First-principles data

Task: estimate the HSE06 hybrid DFT result for BaTe$_4$O$_9$ in C2/c, #15.
Answer: a 19.999 Å, b lattice parameter 4.573 Å, length of lattice vector c 23.236 Å and angle β between lattice vectors a and c 112.92 degrees

Q: What does HSE06 hybrid DFT give for tetragonal PdS?
A: The calculated band gap is 0.9 eV.
Experimentally, it has a band gap of 1.6 eV.

Task: estimate the rev-vdW-DF2 result for L10 FePt.
Answer: Fe spin magnetic moment m$_s$ 2.94 μ_B and Pt spin magnetic moment m$_s$ 0.00 μ_B
Experimentally, FePt (P4/mmm) has an ordered moment of 2.8 μB (for Fe, by neutron diffraction, on a bulk sample).

Q: What does DFT (PBEsol) give for B2 ZrRu in Pm-3m?
A: The a is 3.232 Å.
When it is measured, a = 3.253 Å (diffraction).

Task: estimate the r²SCAN+rVV10 result for demicheleite-(I) (BiSI).
Answer: a 8.578 Å, b lattice parameter 4.174 Å and length of lattice vector c 10.357 Å
Measurements on it find a = 8.46, b = 4.14, c = 10.15 Å (diffraction, on the paper's own axes).

Task: estimate the r²SCAN+D4 result for Ba$_2$BiFeS$_5$ in Pnma, #62.
Answer: volume 27 Å³/atom
When it is measured, the volume is 26.52 Å³/atom (293 K, diffraction).

Q: What does HISS give for wurtzite CdSe (on the r2SCAN+rVV10 structure)?
A: The calculated minimum vertical gap between the valence and conduction bands is 1.97 eV.
Measurements on it find a band gap of 1.74 eV (300 K).

Task: estimate the DFT (PBEsol) result for L21 Ni$_2$TiGa.
Answer: volume 12 Å³/atom
Experiment gives it a volume of 12.71 Å³/atom (diffraction).

Task: estimate the r2SCAN meta-GGA result for chalcopyrite CuGaS2 in I-42d (on the r2SCAN+rVV10 structure) (remark: of the electrons alone, at long wavelengths).
Answer: index of refraction 2.72 and double refraction 0.00866
As measured, it has a refractive index of 2.67 (chalcopyrite) and a size of the birefringence of 0.0057 (ne < no).

Task: estimate the r²SCANh result for rock salt SrSe.
Answer: calculated band gap 3.2 eV
Measurements on it find an optical gap of 3.73 eV (NaCl type, 300 K, absorption edge).

Task: estimate the DFT-LDA result for Gd$_2$O$_3$ in Ia$\bar{3}$, #206.
Answer: calculated minimum vertical gap between the valence and conduction bands 3.05 eV
When Gd2O3 (C2/m) is measured, the optical gap is 5.1 eV (roughly, at an unstated temperature, by electron energy-loss spectroscopy, on a thinned polycrystal).

Task: estimate the BLYP result for hexagonal CdS.
Answer: optical dielectric constant 6.36
In experiments on it, the electronic permittivity is 5.32 (wurtzite, 298 K).

Task: estimate the rev-vdW-DF2 result for inverse spinel MgFe$_2$O$_4$ in Imma, #74.
Answer: Fe spin magnetic moment m$_s$ 3.37 μ_B
Experimentally, MgFe2O4 (spinel, Fd-3m) has an ordered moment of 3.89 μB (for Fe, Fe3+ on tetrahedral A site, 14 mol% Mg on A sites, neutron diffraction).

Task: estimate the MS2 result for BiCdO$_2$Cl in P2$_1$/m, #11.
Answer: ΔH$_f$ -1.2 eV atom⁻¹

Task: estimate the PBE+D3 result for orthorhombic NdGaO$_3$ (remark: the highest polar mode's).
Answer: zone-center transverse-optic mode frequency ω$_{TO}$ 569 cm^-1

Q: What does BLYP give for Pr$_2$Te$_4$O$_{11}$ in C2/c, #15?
A: The volume is 18 Å³/atom.
In experiments on it, the volume is 15.30 Å³/atom (diffraction).

Q: What does DD-r²SCANH give for CsDyCdSe$_3$ in Cmcm, #63 (on the r2SCAN+rVV10 structure) (remark: 4f levels left out)?
A: The calculated minimum vertical gap between the valence and conduction bands is 3.79 eV.
Measurements on it find a band gap of 2.51 eV (single crystal, (001) face).

Q: What does HSE06 hybrid DFT give for delafossite CuAlO$_2$ in R$\bar{3}$m, #166 (remark: of the electrons alone, at long wavelengths)?
A: The index of refraction is 2.14 and the double refraction is 0.260.

Q: What does evGW0 give for BiTaO4 in Pnna (on the r2SCAN structure)?
A: The calculated minimum vertical gap between the valence and conduction bands is 4.82 eV.
Experimentally, BiTaO4 (P-1) has a band gap of 2.77 eV (powder, UV-visible diffuse reflectance).

Task: estimate the DFT (PBE) result for Heusler Pd2ZrAl in Fm-3m.
Answer: a 6.461 Å
When it is measured, a = 6.394 Å (polycrystal, powder X-ray diffraction).

Q: What does MS2 give for cubic KTaO$_3$?
A: The ΔH$_f$ is -2.7 eV atom⁻¹.
Experiment gives it a formation enthalpy of -1408 kJ/mol, or -2.919 eV/atom (perovskite, powder, calorimetry).

Task: estimate the rev-vdW-DF2 result for spinel NiCr$_2$O$_4$ in Fd$\bar{3}$m, #227.
Answer: volume 10 Å³/atom
When NiCr2O4 (Fd-3m) is measured, the volume is 10.24 Å³/atom (302 K, diffraction).

Q: What does revPBE+D3 give for TbN in Fm$\bar{3}$m, #225?
A: The a is 4.904 Å.
In the lab, it shows a = 4.936 Å (NaCl type).

Q: What does SCAN give for Rh2Si in Pnma?
A: The net magnetization is 0.0 μB per atom.